First-principles data

According to LDA, MoTlBr6 (#225) has a magnetic moment of 0.1 μ_B/atom.

At the HSE06 level, MgZrF6 (P4/mmm) shows an atomic volume of 17 Å³/atom.

At the SCAN level, HfZrSnSe6 (#156) (at 1.5 GPa) shows a N(E) within ~0.2 eV of EF of 0.363 states/eV per atom.

At the HSE06 level, Pb6S2SeTe3 (#47) (-1.5% biaxial strain in the (001) plane) shows an atomic volume of 31 Å³/atom.

According to PET-MAD-S 1.6 (machine-learned potential), Cd2Sn2ZnSe5 (#160) has an atomic volume of 24 Å³/atom.

According to v2-sregTM, Fe2Ru9Cu (#123) (+1.5% biaxial strain in the (001) plane) has a magnetic moment of 0.1 μ_B/atom.

According to LDA, PdAg (#227) has a computed band gap Eg of 0.0 eV.

At the r2SCAN level, ordered Zn0.6Hg0.4S0.8Te0.2 (#44) (+0.8% biaxial strain in the (001) plane) shows an atomic volume of 24 Å³/atom.

At the PBEsol level, Sn3GeTe4 (P2/c) (-3% uniaxial strain along [001]) shows a strain energy per atom of 4.231 meV per atom and a σ_uniaxial (tensile > 0) of -1.572 GPa.

According to LDA, TiRu3Al5 (#44) (at 7.5 GPa) has a N(E) within ~0.2 eV of EF of 0.424 states/eV per atom.

At the HSE06 level, Na2CoS2 (#72) (remark: doubtful: it relaxed to a cell whose proportions differ from the given one's by over 8%) shows a computed band gap Eg of 2.2 eV.

At the rSCAN level, Mg2SSe (C2/c) (remark: doubtful: it includes the strain energy of another functional's geometry) shows a total energy with respect to the Pmmn-ordered phase of 0.283 meV per atom.

According to r2SCAN, BaCa3O4 (Cmmm) has an electron effective mass m* of 0.57 m0.

According to PBEsol0, Zn3SnHg2S6 (#1) has an atomic volume of 23 Å³/atom.

At the MACE-MPA-0 (machine-learned potential) level, ordered CdSe0.125Te0.875 (#160) shows a formation enthalpy of -0.5 eV per atom.

At the MS-B86bl level, wurtzite MgTe (#186) shows a computed band gap Eg of 3.2 eV. In the lab, it shows a band gap of 3.49 eV (β, wurtzite, direct).

According to HSE06, ordered In0.25Al0.75As0.125P0.125Sb0.75 (#8) (-1.5% biaxial strain in the (001) plane) has an atomic volume of 28 Å³/atom.

At the LDA level, BS (#42) shows an atomic volume of 13 Å³/atom.

According to PBEsol, PdSnF6 (#166) (remark: without LO-TO splitting) has a highest Γ-point phonon frequency of 565 cm^-1.

According to r2SCAN+rVV10, Sn3Br8 (P21/c) has a Voigt–Reuss–Hill shear modulus of 8.69 GPa, an E_VRH of 22.44 GPa and a Poisson's ratio (Hill) of 0.291.

According to PET-OMat-S (machine-learned potential), Mg2Pt9Ir (#123) has a Voigt–Reuss–Hill shear modulus of 76.18 GPa, an E_VRH of 203.1 GPa, an elastic constant C11 of 274.2 GPa, an elastic constant C12 of 176.3 GPa, an elastic constant C13 of 160.7 GPa and an elastic constant C33 of 278.4 GPa.

According to HSE06, Bi2O2S (Pnnm) (+1.5% biaxial strain in the (100) plane) has a distance from oxygen to the furthest atom in its first coordination sphere of 2.423 Å.

According to HSE06, ordered Cd0.8Mg0.2S (#119) has a computed direct band gap of 2.530 eV.

According to PET-OMAD-S+D3(BJ) (machine-learned potential), SnPt4S10 (#12) (at 3 GPa) has an atomic volume of 16 Å³/atom.

According to LAK, Be2Hf (#191) has an atomic volume of 13 Å³/atom.

At the PBEsol level, Ba2SrRhSe6 (Fm-3m) shows a N(E) within ~0.2 eV of EF of 1.234 states/eV per atom, a spin polarization near EF of -15.11 % and a maximum atom-resolved spin moment of 0.285 Bohr magnetons.

According to PBEsol, ScHf4Tl5 (#123) (on the lattice of ScTi4Tl5) has a nearest-neighbor distance averaged over all atoms of 3.001 Å and a mean Hf-site bond distance (CN = 12) of 3.034 Å.

According to MACE-MPA-0 (machine-learned potential), Zn3HfSnO7 (#107) has a formation enthalpy of -1.6 eV per atom.

At the PET-OMat-S+D3(BJ) (machine-learned potential) level, ordered Cs0.5K0.5CdAs (#156) (on the lattice of CsKPb2As2) shows an elastic constant C11 of 62.99 GPa, an elastic constant C12 of 34.16 GPa, an elastic constant C13 of 4.59 GPa, an elastic constant C33 of 22.68 GPa and an elastic constant C44 of -11.40 GPa.

According to r2SCAN, Rb2LiAuH6 (#139) (-1% uniaxial strain along [100]) has a strain energy per atom of 0.214 meV per atom and a σ_uniaxial (tensile > 0) of -0.311 GPa.

At the WC level, Tl2PBi (#122) (+1.5% shear strain between [001] and [110]) shows a N(E) within ~0.2 eV of EF of 0.140 states/eV per atom.

At the r2SCAN level, L21 MnPd2In (+3% biaxial strain in the (001) plane) shows a N(E) within ~0.2 eV of EF of 0.445 states/eV per atom, a Fermi velocity averaged over the Fermi surface of 7.672 10⁵ m/s, a spin polarization near EF of -21.07 %, a maximum atom-resolved spin moment of 4.321 Bohr magnetons, an element-resolved orbital moment for the most magnetic element of 0.006 Bohr magnetons and a strain energy per atom of 6.141 meV per atom. Measurements on unstrained MnPd2In (Fm-3m) find an ordered moment of 4.3 μB (for Mn, by neutron diffraction).